{"compound": "YSb3Te6", "space_group": "P21/m", "method": "r2SCAN", "bulk modulus K [GPa]": 22}
{"compound": "CaCu₂O₂", "space_group": "#141", "method": "r²SCAN+rVV10", "calculated density [g cm⁻³]": 5.15, "E_hull (compound itself excluded from the hull) [meV/atom]": 87, "atomisation energy per atom [eV/atom]": 4.80}
{"compound": "CsCu₂Br₃", "space_group": "#63", "method": "G0W0 from HSE06", "minimum direct G0W0 band gap (HSE06 starting point) [eV]": 3.54, "Eg^dir − Eg (HSE06+G0W0) [eV]": 0.00, "experimental value": "optical gap = 3.89 eV (powder, photoluminescence excitation peak at room temperature)"}
{"compound": "LiBaN", "space_group": "#62", "system": "(301)-oriented surface", "method": "r2SCAN", "remark": "may be polar", "specific surface energy [J m⁻²]": 0.53}